Computed values

compound  symmetry  case  theory  remark  result  experiment
tetragonal MnFe2Pt3  P4/mmm  -  PET-OMat-S (machine-learned potential)  not the ground state; without LO-TO splitting  highest zone-center phonon frequency 201 cm-1  -
Ti3Pt2PdIn2Al  Amm2  -  SevenNet-l3i5 (machine-learned potential)  -  lowest optical phonon at the zone centre (negative if imaginary) 50.17 cm⁻¹  -
La2In3Sn  Cm  -  r2SCAN  -  formation energy -0.7 eV/atom  -
trigonal RbInSbH  P3m1  -  WC  -  hole mass (harmonic mean over directions) 0.124 m_e  -
rhombohedral NaLaIn2Cl6  R3  -  r2SCAN  -  mean electronic relative permittivity 3.261; long-wavelength refractive index (mean over directions) 1.806; birefringence (extraordinary less ordinary index) -0.013  -
hexagonal Hf2ZrNbN4  P-6m2  -  TM  -  formation energy -1.7 eV/atom  -
Zn2HfTiN4  P2/m  -  HSE06  -  mean distance from Zn to its 6 nearest neighbours 2.248 Å  -
trigonal TiSnPtSe6  P312  -  r2SCAN+rVV10+SOC  doubtful: the gap is so narrow that the bands may be inverted  mean electron effective mass 0.95 m_e  -
rhombohedral HfV2C2  R-3m  -  HSEsol  without LO-TO splitting  highest zone-center phonon frequency 669 cm-1  -
monoclinic NiP2  C2/c  -  PET-OMAD-S (machine-learned potential)  -  bulk modulus 122 GPa  -
tetragonal Ga2AlP3  I-4m2  under biaxial strain of -0.75% in the (001) plane  PBEsol  -  calculated band gap 1.4 eV  -
tetragonal LaVO4  -  P = 4.5 GPa  r2SCAN  -  change in volume -3.558 %  -
In2PbI5Cl  P1  -  PBEsol  -  formation energy -0.7 eV/atom  -
tetragonal Ba2HFBr2  P-4m2  -  PET-MAD-S 1.6+D3(BJ) (machine-learned potential)  -  lowest optical phonon at the zone centre (negative if imaginary) 75.44 cm⁻¹  -
L12 Pd3Cu  -  -  EAM (force field)  -  bulk modulus 177 GPa  -
rhombohedral MgCaO2  R3m  P = 4 GPa  PBEsol  -  volume 14 Å³/atom  -
rhombohedral Ca2AsPS6  R3  under biaxial strain of +0.5% in the (0001) plane  vdW-DF3-opt2  -  energy relative to the unstrained cell 0.301 meV/atom; mean in-plane stress, positive in tension 0.419 GPa  -
rhombohedral ordered AlP0.6Sb0.4  R3m  -  PBEsol0  -  volume 23 Å³/atom  -
tetragonal Ba4PBiO  I4mm  -  PBEsol  -  elastic Debye temperature 181.1 K  -
rhombohedral ordered Sn0.5Ge0.5S0.25Te0.75  R3m  -  SevenNet-0 (machine-learned potential)  -  formation energy -0.2 eV/atom  -
monoclinic Ca3YPt4Cd2  C2  -  PET-OMAD-S (machine-learned potential)  -  volume 22 Å³/atom  -
zinc-blende BP  -  -2.4% uniaxial strain parallel to [001]  SCAN0  -  volume 11 Å³/atom  unstrained BP (F-43m): volume = 11.68 Å³/atom (diffraction)
rhombohedral AgTaO3  R-3c  -  DD-r2SCANH  -  calculated band gap 3.3 eV  -
tetragonal VPd2Zn  P4/mmm  -  r2SCAN  -  resistivity times mean free path, ρλ (in the basal plane) 10.09 10⁻¹⁶ Ω m²; resistivity times mean free path, ρλ (along c) 10.39 10⁻¹⁶ Ω m²  -
tetragonal Cr2Zn  I4/mmm  fixed Cr2Al cell  LDA  without LO-TO splitting  highest zone-center phonon frequency 309 cm-1  -
tetragonal Ba4Hf3SnO12  P4/mmm  -  PBEsol  -  lowest optical phonon at the zone centre (negative if imaginary) 55.75 cm⁻¹; mean electronic relative permittivity 4.741; long-wavelength refractive index (mean over directions) 2.177; birefringence (extraordinary less ordinary index) 0.009  -
hexagonal CaCu2Ga3  P6/mmm  -  LDA  -  density of states within about 0.2 eV of the Fermi level 0.240 states/eV per atom  -
orthorhombic Rb2K3AuO2Te  Pmm2  -  r2SCAN+D4  doubtful: it includes the strain energy of another functional's geometry  formation energy -1.2 eV/atom  -
trigonal BaHfV2O8  P-3m1  under biaxial strain of +1% in the (10-10) plane  TPSSh  -  calculated band gap 4.1 eV  -
A15 Nb3Si  Pm-3n  +1% uniaxial strain along [110], other dimensions held  r2SCAN  -  mean distance to the nearest neighbour 2.628 Å; shortest distance from Si to its first shell of neighbours 2.855 Å; longest distance from Si to its first shell of neighbours 2.868 Å  -
trigonal ordered AlP0.25Sb0.75  P3m1  -  HSE06  -  volume 27 Å³/atom  -
trigonal CrNiSe2  P-31m  fixed TiCrSe2 cell  PBEsol+SOC  -  density of states within about 0.4 eV of the Fermi level 0.674 states/eV per atom; largest spin moment on one atom 3.209 μB; largest orbital moment on one atom, in size 0.029 μB  -